First-principles data

Y3AgO in P4/mbm, No. 127, with the lattice vectors of Y3CuO by PBEsol -> electronic DOS in a window of about ±0.2 eV centered on the Fermi energy 0.708 states/eV per atom
SnSe in Pm-3m by WC -> cell volume per atom 23.4 Å³/atom; vs experimental value: SnSe (Fm-3m): volume 27.27 Å³/atom (diffraction)